Calculated properties

chalcopyrite ZnGeAs2 (space group I-42d) by HSE06 => atomic volume 22.8 Å³ per atom; vs experimental value: volume 22.40 Å³/atom (diffraction)
Pb16PdZr4Ti11O48 (space group No. 42) by r2SCANh => atomic volume 13.2 Å³ per atom
WAl3 (space group No. 12) by r²SCAN => atomic volume 15.0 Å³ per atom
ZnPtV2O8 (space group C2/m) by r2SCAN+U => atomic volume 12.2 Å³ per atom